| Crystal | Space group | Case | Method | Remark | Result | experimental value |
|---|---|---|---|---|---|---|
| TiSi (010) | Cmcm | d_slab = 4.7 Å | GGA-PBEsol | - | density of states within about 0.2 eV of the Fermi energy 0.616 states/eV per atom | - |
| ZrTaSi | P4/nmm | - | r2SCAN+rVV10+SOC | - | density of states within about 0.4 eV of the Fermi energy 0.411 states/eV per atom | - |
| wolframite-type NiMoO4 | - | Li_Ni center, 25% Li-doped | HSE | not the ground state | calculated maximum bandgap in the neighbourhood of the Fermi energy 2.456 eV; calculated ε(lowest unoccupied) − ε(highest occupied) 0.000 eV; total spin moment per cell 5 μB; largest local magnetic moment (spin contribution) 1.585 μB | undoped NiMoO4 (P2/c): band gap = 1.7 eV (polycrystal, 295 K, optical reflectance edge) |
| ordered Cd0.5Zn0.5Te | P-4m2 | Mn_Zn center, site fraction 1/8 | r2SCAN+rVV10 | - | calculated maximum bandgap in the neighbourhood of the Fermi energy 1.327 eV; calculated ε(lowest unoccupied) − ε(highest occupied) 1.327 eV | - |
| RbCrCl3 | C2/c | (110) surface, 12.0 Å film | vdW-DF2 | not the ground state | E_vac − E_CBM 3.34 eV | - |
| Ru2Pt3 | R-3m | Au_Pt center (next to 12 Pt), site fraction 1/21 | r2SCAN+SOC | doubtful: it includes the strain energy of another functional's geometry | ΔE_sub 0.32 eV | - |
| Hf2Zr2S3Se5 | P1 | neutral Zr_Hf center (next to 6 Se), 24-site supercell, all Δμ = 0 relative to the elemental phases | SevenNet-l3i5+D3(BJ) (machine-learned potential) | - | defect formation energy 0.08 eV | - |
| Mg2ZnCoF8 | P-1 | - | LDA | doubtful: it includes the strain energy of another functional's geometry | alloy formation enthalpy from the C2/m parent compounds Mg3CoF8 and Zn3CoF8 0.408 meV/atom | - |
| CoRh2Se2S2 | Imma | - | SevenNet-0 (machine-learned potential) | - | bulk modulus 94 GPa | - |
| VHf2NbC4 | P-1 | - | r2SCAN+SOC | - | density of states within about 0.4 eV of the Fermi energy 0.373 states/eV per atom | - |
| InS | - | nanosheet | r²SCAN | - | ionization energy 6.59 eV | - |
| Ga2GeTe | I-42d | (110) surface, 16.8 Å film | LDA | doubtful: it includes the strain energy of another functional's geometry | surface energy γ 0.68 J/m2 | - |
| Si3Ge2Sn | Pmm2 | neutral Si vacancy (site 3 of 6), 24-atom cell | r2SCAN+rVV10 | - | calculated ε(lowest unoccupied) − ε(highest occupied) 0.000 eV | - |
| Y4Al2O | - | (100)-oriented film, approximately 11 Å thick, indexed in the unit cell of the ordered structure | HSE | - | calculated bandgap energy 0.00 eV | - |
| Ge2STe | P21/m | (100) surface, 17.3 Å film | r²SCAN | - | E_vac − E_CBM 3.57 eV | - |
| Y8Sb3PTe4 | R-3m | - | LDA | - | density of states within about 0.4 eV of the Fermi energy 0.402 states/eV per atom | - |